ScZrSnC(11-20) surface in P-6m2, slab thickness = 8.3 Å; r2SCAN; electron work function: 3.36 eV
TiTa2WN4 in P3m1; r2SCAN; a-axis lattice constant: 2.903 Å; cell parameter along the c axis: 11.35 Å
TaCl3Br in Immm, neutral Br interstitial, 30-atom simulation cell, with respect to the elemental phases; r2SCAN+D3(BJ); E_f: 1.24 eV
Y2Sc2Cu4O4Te3Se in I4mm; MS0 (remark: doubtful: it includes the strain energy of another functional's geometry); ΔEf: -1.90 eV/atom
CaMg2PBi in P3m1, (11-20) surface, 8.9 Å film; HISS; calculated Eg (direct): 1.609 eV
RuPtNi2 in I-4m2; PBEsol; V/N: 12.3 Å³ per atom
Cu2HgGeSSe3(010) surface in Cm, slab thickness = 8.0 Å; HSE06 (remark: doubtful: it includes the strain energy of another functional's geometry); surface formation energy: 0.37 J m-2
Sc3Hf2N4 in C2/m, (001) surface, 6.7 Å film; PET-OMAD-S (machine-learned potential); surface formation energy: 1.85 J m-2
Ta4V4Pd in Cm; PET-OMat-S (machine-learned potential); Hill-averaged shear modulus GH: 49.03 GPa; Young's modulus (Voigt–Reuss–Hill average): 135.0 GPa; highest Γ-point phonon frequency of the simulation cell: 250.6 cm-1; ΔH_mix relative to Ta8Pd (I4/mmm) and V8Pd (I4/mmm): 35.87 meV atom⁻¹; Hill-averaged Poisson ratio: 0.377; longitudinal wave velocity of the polycrystalline aggregate: 4.538 km s⁻¹
InGaPSb in I212121, neutral P-on-Ga antisite, 32-atom cell, from the pure elements; PET-OMAD-S (machine-learned potential); E_f: 1.65 eV
IrRh2Zn(100) surface in I-4m2, slab thickness = 7.6 Å; rev-vdW-DF2; electron work function: 5.24 eV
Ta3W3Mo2 in Amm2, neutral vacant Mo site (next to 2 Mo, 4 Ta and 2 W), supercell size: 32 atoms; PBEsol; density of states within about 0.4 eV of the Fermi energy: 0.663 states/eV per atom
Sc3ZnO in P6_3/m, neutral C at an interstitial site, 30-atom simulation cell, with respect to the elemental phases; r2SCAN; E_f: -0.42 eV
K4H3F(100) surface in I4/mmm, slab thickness = 13.7 Å; rMS-RPBEl; CBM depth below vacuum: 0.60 eV
W3Se4STe in Cm; PET-OMat-S+D3(BJ) (machine-learned potential); V/N: 20.4 Å³ per atom
AgSn4 in Ccce; MACE-MPA-0 (machine-learned potential); V/N: 26.4 Å³ per atom
NaScPb2O6 in R3, neutral vacant Pb site (site 1 of 2), supercell size: 30 atoms; LDA; total spin moment ms of the cell: 4 μ_B; largest atomic spin magnetic moment: 1.062 μ_B
Cd3Zn2SeTe4(010) surface in Imm2, slab thickness = 4.4 Å; HISS; E_vac − E_VBM: 6.02 eV
Mg4Sc5Ni in P4/mmm; r2SCAN+rVV10 (remark: doubtful: it includes the strain energy of another functional's geometry); ΔEf: -0.13 eV/atom
Co2ZnSn4(10-11) surface in R-3m, slab thickness = 3.6 Å; r2SCAN; electron work function: 4.42 eV
hexagonal Mn3Ge in P63/mmc; HSE06; density of states within about 0.4 eV of the Fermi energy: 0.523 states/eV per atom; spin polarization ratio near the Fermi energy: -49.87 %; largest atomic spin magnetic moment: 3.992 μ_B; vs measured: ordered moment = 2.2 μB (hexagonal, breathing kagome, for Mn, 10 K, polarized neutron diffraction)
MgAl2B6(10-10) surface in P6/mmm, slab thickness = 9.1 Å; HSE06; calculated band-gap energy: 0.00 eV
Y4TaN5 in I4; PET-OMat-S (machine-learned potential); Hill-averaged shear modulus GH: 115.5 GPa; Young's modulus (Voigt–Reuss–Hill average): 275.8 GPa; single-crystal elastic constant C11: 347.5 GPa; single-crystal elastic constant C12: 87.34 GPa; single-crystal elastic constant C13: 70.71 GPa; single-crystal elastic constant C33: 228.1 GPa
Ca2Ag5Zn5 in Pmmm; r2SCAN; density of states within about 0.4 eV of the Fermi energy: 0.412 states/eV per atom
YRh2Zn2 in P4/mbm, (100) surface, 18.0 Å film; PBEsol; density of states within about 0.2 eV of the Fermi energy: 0.395 states/eV per atom
ZrCo4P2 in P4_2/mnm, neutral vacant P site, supercell size: 28 atoms; BEEF-vdW; density of states within about 0.4 eV of the Fermi energy: 1.044 states/eV per atom; spin polarization ratio near the Fermi energy: -16.69 %; total spin moment ms of the cell: 9.483 μ_B; largest atomic spin magnetic moment: 0.926 μ_B
CsRhSe2 in R3m, (11-20) surface, 5.8 Å film; PBEsol; surface formation energy: 0.54 J m-2
Ru2O5 in C2/c, Cl substitutional on O (site 3 of 3), 1 out of 20; r2SCAN+D3(BJ); energy of substitution: 2.30 eV
Ti3AsSe3 in P63/m, (0001) surface, 7.0 Å film; HSE06; calculated Eg (direct): 0.522 eV
YMoO3 in Pnma; HSE06 (remark: not the ground state); ΔEf: -2.67 eV/atom
Pd8InAl2 in P-1, neutral vacant Pd site (next to 1 Al, 2 In and 9 Pd), supercell size: 33 atoms; r2SCAN; average nearest-neighbor outward relaxation at the defect site: -0.037 Å; displacement d_max of the most displaced host atom: 0.184 Å
CaMnSb2(100) surface in P4/nmm, slab thickness = 4.3 Å; HISS (remark: not the ground state); calculated band-gap energy: 0.00 eV